PW91 predicts that ScInN2 in R-3m has a lowest Γ-point phonon frequency excluding acoustic modes (imaginary reported as negative) of 134.1 cm⁻¹.
PBEsol predicts that alpha-CsCl (+0.75% biaxial strain in the (111) plane) has a lowest Γ-point phonon frequency excluding acoustic modes (imaginary reported as negative) of 87.95 cm⁻¹ and a one-third of the trace of the high-frequency dielectric tensor of 2.956. Experimentally, unstrained CsCl (Pm-3m) has an electronic permittivity of 2.6.
r²SCAN predicts that MoSi3C4 in P3m1 has a lowest Γ-point phonon frequency excluding acoustic modes (imaginary reported as negative) of 95.41 cm⁻¹.
revPBE+D3(BJ) predicts that Mg4As2S in P-6m2 has a lowest Γ-point phonon frequency excluding acoustic modes (imaginary reported as negative) of -67.82 cm⁻¹.
LDA predicts that TiSiO4 in P-6m2 (+3% uniaxial strain along [1-100], other dimensions held) has a lowest Γ-point phonon frequency excluding acoustic modes (imaginary reported as negative) of 46.76 cm⁻¹.
PBE+D3(BJ) predicts that Mo2S2SeTe in P3m1 (+1% uniaxial strain along [0001]) has a lowest Γ-point phonon frequency excluding acoustic modes (imaginary reported as negative) of 31.15 cm⁻¹.
PET-OMAD-S (machine-learned potential) gives Na2CuClBr2 in P3m1 a lowest Γ-point phonon frequency excluding acoustic modes (imaginary reported as negative) of -43.35 cm⁻¹.
PBE gives GeSiN2O in Cm (-0.5% biaxial strain in the (001) plane) a lowest Γ-point phonon frequency excluding acoustic modes (imaginary reported as negative) of 207.3 cm⁻¹.